DFT results

- anatase TiO2 (I41/amd): r2SCAN enthalpy of formation -3.3 eV/atom [measured: formation enthalpy -939.7 kJ/mol (anatase, 298 K)]
- potassium borohydride (KBH4) (P4_2/nmc, No. 137): PBE+D3 enthalpy of formation -0.4 eV/atom [measured: KBH4 (Fm-3m): formation enthalpy -54.2 kcal/mol, or -0.392 eV/atom (298 K)]
- trinickel boride (Ni3B) (Pnma, No. 62): PBE+D3 enthalpy of formation -0.3 eV/atom [measured: formation enthalpy -88.9 kJ/mol (orthorhombic, 298 K)]
- NaCl-type lanthanum monoselenide: PBE+D3 enthalpy of formation -2.0 eV/atom [measured: formation enthalpy -398.5 kJ/mol (298.15 K, derived from measured atomisation enthalpy, Knudsen effusion mass spectrometry)]
- hcp chromium monohydride: revPBE+D3 enthalpy of formation -0.1 eV/atom [measured: formation enthalpy -0.031 eV/atom (298 to 423 K)]
- L12 LiAl3: PBE+D3 enthalpy of formation -0.1 eV/atom
- potassium lead chloride (KPb2Cl5) (P2_1/c, No. 14): r2SCANh (remark: it relaxed far from the starting structure) enthalpy of formation -1.6 eV/atom
- magnesium niobate (MgNb2O6) (Pbcn, No. 60): B3LYP enthalpy of formation -3.0 eV/atom [measured: formation enthalpy -2576 kJ/mol (powder, DSC heat of reaction of MgO with Nb2O5)]
- sulvanite copper niobium selenide (P-43m, No. 215): SCAN enthalpy of formation -0.6 eV/atom
- α-SnS (Pnma): r2SCAN enthalpy of formation -0.5 eV/atom [measured: formation enthalpy -100 kJ/mol (298 K)]
- PbCu2O2 (C2/c, No. 15): PBEsol enthalpy of formation -0.7 eV/atom
- tetragonal PbTiO3 (P4mm): r2SCAN enthalpy of formation -2.5 eV/atom [measured: formation enthalpy -1198.7 kJ/mol (macedonite, 298.15 K)]
- beta-Ga2O3 (C2/m): r2SCAN+rVV10 enthalpy of formation -2.1 eV/atom [measured: formation enthalpy -1089.1 kJ/mol (β, monoclinic)]
- CeSn3 (Pm-3m, No. 221): HSE06 enthalpy of formation -0.6 eV/atom [measured: formation enthalpy -49.08 kcal/mol, or -0.5321 eV/atom (AuCu3 type, 298 K, DTA)]
- Mn2SiO4 (Pnma): vdW-DF2 enthalpy of formation -2.2 eV/atom [measured: formation enthalpy -1728 kJ/mol, or -2.5586 eV/atom (tephroite, 298 K)]
- alpha-PbAlO(BO3): HSE06, corrected for spin-orbit coupling enthalpy of formation -2.3 eV/atom
- TiBr4 (Pa-3): PBE0 enthalpy of formation -1.4 eV/atom [measured: formation enthalpy -616.7 kJ/mol (298 K)]
- NaYbP2S6 (P-1, No. 2): HSE06+D3 enthalpy of formation -1.0 eV/atom
- CeWO4Cl (Pc, No. 7): r2SCAN+rVV10, corrected for spin-orbit coupling enthalpy of formation -2.9 eV/atom
- CdO (Fm-3m): PBEsol enthalpy of formation -1.1 eV/atom [measured: formation enthalpy -1.34 eV/atom (monteponite, 298 K)]
- zirconium trisulfide (ZrS3) (P2_1/m, No. 11): revPBE+D3 enthalpy of formation -1.3 eV/atom [measured: formation enthalpy -619.8 kJ/mol (powder, assessed value from Chemical Thermodynamics of Zirconium)]
- tetragonal zirconium trialuminide: revTPSS enthalpy of formation -0.5 eV/atom [measured: formation enthalpy -206.4 kJ/mol (D023 tetragonal (tI16), 298 K, solution calorimetry in liquid Al)]
- InF3 (R-3c): rVV10 enthalpy of formation -2.6 eV/atom [measured: formation enthalpy -1189 kJ/mol]
- calcite-type vanadium borate: PBE+U enthalpy of formation -2.6 eV/atom
- orthorhombic cesium sulfate: PET-MAD (a learned potential that was trained on r2SCAN), at its own relaxed structure and not DFT's enthalpy of formation -2.1 eV/atom [measured: formation enthalpy -339.38 kcal/mol (298 K)]
- TmAu3 (Pmmn): MACE-MPA-0 (a learned potential that was trained on PBE), at its own relaxed structure and not DFT's enthalpy of formation -0.7 eV/atom
- Na2CdGe2Se6 (Cc, No. 9): vdW-DF2 enthalpy of formation -0.6 eV/atom
- EuZnGeS4 (Fddd, No. 70): vdW-DF-cx enthalpy of formation -1.0 eV/atom
- RuO2 (P42/mnm): LAK enthalpy of formation -1.4 eV/atom [measured: formation enthalpy -305 kJ/mol]
- monoclinic zinc tungstate: PBE0 enthalpy of formation -2.0 eV/atom [measured: formation enthalpy -1230.9 kJ/mol (monoclinic, 298 K)]
- blue vitriol (CuSO4·5H2O): BLYP enthalpy of formation -1.0 eV/atom [measured: formation enthalpy -2280 kJ/mol for CuSO4(H2O)5 (triclinic)]
- beryllium aluminate (BeAl2O4) (Pnma, No. 62): MS2 enthalpy of formation -3.1 eV/atom [measured: formation enthalpy -2301 kJ/mol (298 K, Kubaschewski's thermochemical tables)]